DFT results

| Compound | Symmetry | System | Functional | Calculated energy band gap [eV] | expt. |
|---|---|---|---|---|---|
| FrICl2 | R-3m | (11-20) surface, 9.5 Å film | LAK | 2.7 | - |
| NiV₂S₄ | C2/m, monoclinic | - | DFT (PBEsol) | 0.0 | - |
| Ni7GaAs2 | I4/mmm | (100) surface, 7.2 Å film | r2SCAN meta-GGA | 0.0 | - |
| TaPtSe₅ | Cmcm, orthorhombic | atomically thin sheet, 1-layer slab | N12-SX | 0.0 | - |
| Rh₄Al(110) surface | I4/m, tetragonal | 12.6 Å thick layer | HSE06 hybrid DFT | 0.0 | - |
| HfTeSe₄ | P2/m, monoclinic | atomically thin sheet, 1-layer slab | HSE06+D3(BJ) | 1.5 | - |
| MgSc₂Pd₄Sn(112̄0) surface | R3̄m, rhombohedral | 6.8 Å thick layer | HSE06 hybrid DFT | 0.0 | - |
| Zn₃Cd₅S₈ | Pm, monoclinic | - | PBE0 | 3.1 | - |
| RhPt5Pd4 | P4/mmm | - | HSE06 hybrid DFT | 0.0 | - |
| SrMnSi | P4/nmm | (100) surface, 5.9 Å film | DFT-LDA | 0.0 | - |
| ScBi₂S₄Cl(010) surface | C2/m, monoclinic | 3.9 Å thick layer | vdW-DF-cx | 2.2 | - |
| CaY₂O₂(101) surface | I4/mmm, tetragonal | 11.3 Å thick layer | HSE06 hybrid DFT | 0.0 | - |
| SnSi₃(100) surface | Pmmn, orthorhombic | H-passivated thin film, t = 8.1 Å | HISS+SOC | 2.1 | - |
| InAl₃As₃Sb | Cm, monoclinic | - | vdW-DF-cx | 0.7 | - |
| inverse Heusler Fe₂CoAl(110) surface | - | 9.9 Å thick layer | HISS | 0.0 | - |
| Ga₂PAs(010) surface | P2₁/m, monoclinic | 17.6 Å thick layer | HSE12 | 1.4 | bulk Ga2PAs (alloy, F-43m): band gap = 2.0 eV (300 K) |